Calculations on the (10-14) facet of α-elemental boron in R-3m (top layer B, then B) with DFT (r2SCAN) yield a WF of 5.06 eV. In the lab, B (phase not stated) shows a work function of 4.5 eV (photoelectric).
With DFT (r2SCAN), we obtain for the (001) surface of Ti5TaC4 in C2/m (ending in half a plane of Ti over Ti and C) a WF of 3.11 eV.
Calculations on the (110) facet of RuSi (ruthenium monosilicide) in Immm (top layer Si, then 2 Ru) with DFT (r2SCAN) yield a WF of 5.01 eV.
Calculations on the (101) surface of CaPtSn in Pnma (ending in Ca over Pt, Ca and Sn) with DFT (r2SCAN) yield a WF of 3.10 eV.
Calculations on the (10-11) facet of DyZn5 in P6/mmm (top layer Zn, then DyZn2) with DFT (r2SCAN) yield a WF of 4.20 eV.
Calculations on the (001) surface of Nb4FeSi in P4/mcc (ending in FeSi over 4 Nb) with DFT (r2SCAN) yield a WF of 4.33 eV.
With DFT (r2SCAN), we obtain for the (10-11) surface of MnBe2 in P63/mmc (ending in MnBe over Be) a WF of 4.56 eV.
With DFT (r2SCAN), we obtain for the (101) facet of Ti3Cu4 in I4/mmm (top layer Ti, then Cu and Ti) a WF of 3.56 eV.
With DFT (r2SCAN), we obtain for the (001) facet of Mn4CoAl5 in P4/mmm (top layer Al, then Mn, Al and Co) a WF of 4.22 eV.
Calculations on the (100) facet of HfZr4Zn5 in P4/mmm (top layer 5 Zn, then HfZr4) with DFT (r2SCAN) yield a WF of 4.25 eV.
With DFT (r2SCAN), we obtain for the (001) facet of Mn2Au in I4/mmm (top layer a half layer of Au, then Mn) a WF of 4.22 eV.
Calculations on the (001) surface of Ca3Au in Pnma (ending in Au over Ca) with DFT (r2SCAN) yield a WF of 2.95 eV.
With DFT (r2SCAN), we obtain for the (100) facet of Pd8Al21 in I4_1/a (top layer Al, then Al and Al) a WF of 4.16 eV.
Calculations on the (10-11) facet of Ag4SnP10 in R3m (top layer Ag2SnP, then 3 P) with DFT (r2SCAN) yield a WF of 4.55 eV.
With DFT (r2SCAN), we obtain for the (100) surface of Cu2GaF6 in Pnnm (ending in 2 F over F) a WF of 5.79 eV.
With DFT (r2SCAN), we obtain for the (001) facet of MoCr2MnAl2 in P4mm (top layer Al, then Mn) a WF of 4.15 eV.
Calculations on the (103) surface of GeS in Pmma (ending in S over Ge) with r2SCAN+rVV10 yield a WF of 5.21 eV. In experiments on GeS (Pnma), the work function is 5.32 eV (photoemission).
With DFT (r2SCAN), we obtain for the (10-10) surface of ZrAuZn4 in P6/mmm (ending in 2 Zn over ZrAu) a WF of 4.23 eV.
Calculations on the (111) surface of Pt2ZrIn in Fm-3m (ending in half a plane of In over Pt) with DFT (r2SCAN) yield a WF of 4.53 eV.
With DFT (r2SCAN), we obtain for the (021) surface of CuBSe2 in C2/m (ending in B over Se) a WF of 5.30 eV.
Calculations on the (10-11) facet of RhPb in P6/mmm (top layer a half layer of Rh, then Pb) with DFT (r2SCAN) yield a WF of 4.30 eV.
With DFT (r2SCAN), we obtain for the (01-12) facet of Sc2RuZn3 in R-3m (top layer a half layer of Zn, then Sc) a WF of 3.67 eV.
With DFT (r2SCAN), we obtain for the (0001) facet of ZrRuSi in P-62m (top layer Ru3Si2, then Zr3Si) a WF of 4.92 eV.
Calculations on the (001) facet of Ni2RhS4 in Imma (top layer Ni2S4, then Ni) with DFT (r2SCAN) yield a WF of 5.69 eV.
With DFT (r2SCAN), we obtain for the (001) facet of B4C (tetraboron carbide) in P1 (top layer 2 B, then 2 B, C, C, 2 B, 2 B, B3C, 2 B, 2 B, C, C and 2 B) a WF of 4.70 eV.
With r2SCAN+rVV10, we obtain for the (01-15) facet of Bi2Ge3Te6 in R3m (top layer a half layer of Ge, then Ge, Te, Te, Bi and Te) a WF of 4.63 eV.
Calculations on the (110) facet of DyMnB4 in Pbam (top layer DyB, then B) with DFT (r2SCAN) yield a WF of 3.77 eV.
With DFT (r2SCAN), we obtain for the (011) surface of Fe2CoAl in Immm (ending in Fe over Co) a WF of 4.07 eV.
Calculations on the (101) facet of CoPt in Pmma (top layer Co, then Pt) with DFT (r2SCAN) yield a WF of 4.62 eV.
Calculations on the (100) facet of Cu3(AsF6)F6 in Im-3m (top layer a half layer of F, then F) with DFT (r2SCAN) yield a WF of 8.63 eV.
Calculations on the (10-11) surface of Zr2InC MAX phase in P63/mmc (ending in Zr over C) with DFT (r2SCAN) yield a WF of 3.19 eV.
Calculations on the (100) surface of Mg5Pt4Au in P4/mmm (ending in 5 Mg over Pt4Au) with DFT (r2SCAN) yield a WF of 2.76 eV.